Calculated properties

With BEEF-vdW, we obtain for PtS in Fm-3m, No. 225 a V/N of 16.4 A^3/atom. In the lab, PtS (P42/mmc) shows a volume of 18.36 Å³/atom (diffraction).
With Stillinger-Weber (force field), we obtain for Zn4CdSe3Te2 in Imm2, No. 44 a V/N of 26.0 A^3/atom.
With r2SCAN+D3(BJ), we obtain for SnZrS2Se2 in C2/m, No. 12 a V/N of 24.8 A^3/atom.
Calculations on lautite (CuAsS) in Pnma, No. 62 with PBEsol yield a V/N of 18.9 A^3/atom. Experiment gives CuAsS (Pnma) a volume of 19.35 Å³/atom (298 K, diffraction).
With HSE06, we obtain for Na2BeGeCl6 in R3 a V/N of 26.4 A^3/atom.
Calculations on Sn3PdInNi6Sb in Pmm2, No. 25 with PBEsol yield a V/N of 16.3 A^3/atom.
Calculations on PtRbF6 in R-3m, No. 166 with r2SCAN yield a V/N of 16.0 A^3/atom.
Calculations on WNiO4 in P21/c, No. 14 with r2SCAN yield a V/N of 10.8 A^3/atom. Experimentally, WNiO4 (P2/c) has a volume of 10.65 Å³/atom (diffraction).
Calculations on Cd3AlPd12 in Im-3m, No. 229 with PET-OMat-S (machine-learned potential) yield a V/N of 16.0 A^3/atom.
With PET-OMAD-S (machine-learned potential), we obtain for ZnRh2La2 in C2/c, No. 15 a V/N of 21.3 A^3/atom.
Calculations on PtNiRu6W4 in P1, No. 1 with r2SCAN+rVV10 yield a V/N of 14.2 A^3/atom.
Calculations on Hg5SeTe4 in I-4 with r2SCAN yield a V/N of 34.3 A^3/atom.